First-principles data

When GeSiO$_4$ in I-4, tetragonal (ε$_{biax}$ = -0.75% in the (110) plane) is calculated with HSE06@PBE, the calculated E$_g$ (direct) is 6.463 eV.
We ran PBEsol on In$_2$GaAlS$_6$ in P-6m2, hexagonal (remark: doubtful: the gap is so narrow that the bands may be crossed or inverted) and found that its calculated E$_g$ (direct) is 0.133 eV.
When BaMgC2O6 in R-3m (started as R32) is calculated with GW (G₀W₀@PBE), the calculated E$_g$ (direct) is 7.093 eV.
In experiments on unstrained SnS (alpha-SnS, orthorhombic Pnma), the smallest direct gap is 1.3 eV (single crystal, 300 K, spectroscopic ellipsometry). We ran GW (G₀W₀@PBE) on orthorhombic tin monosulfide in Pnma, orthorhombic (ε$_{biax}$ = +2.4% in the (100) plane) and found that its calculated E$_g$ (direct) is 1.564 eV.
When SnSSe in C2/m, monoclinic is calculated with PBE, the calculated E$_g$ (direct) is 1.005 eV.
When sulfur (S) in P3$_2$21, trigonal is calculated with PBEsol+D3(BJ), the calculated E$_g$ (direct) is 1.990 eV.
When Y3In4AlN8 in C222 (+4.5% uniaxial strain along [100], other dimensions held) is calculated with PBEsol, the calculated E$_g$ (direct) is 0.736 eV.
We ran HSE06@PBE on KNbO$_2$S in P4mm, tetragonal (+4.5% biaxial (001) strain at constant perpendicular cell length) and found that its calculated E$_g$ (direct) is 3.421 eV.
When Cs4HfSnCl12 in R-3m (-1.5% biaxial strain in the (10-10) plane) is calculated with HSE06@PBE, the calculated E$_g$ (direct) is 4.299 eV.
When BaSrHfZrO$_6$ in Pmmm, orthorhombic is calculated with HSE06, the calculated E$_g$ (direct) is 4.968 eV.
We ran PBEsol on Sc$_2$InN$_3$ in Immm, orthorhombic and found that its calculated E$_g$ (direct) is 1.587 eV.
When HfZr$_2$TiO$_8$ in C222, orthorhombic is calculated with HSE06, the calculated E$_g$ (direct) is 4.527 eV.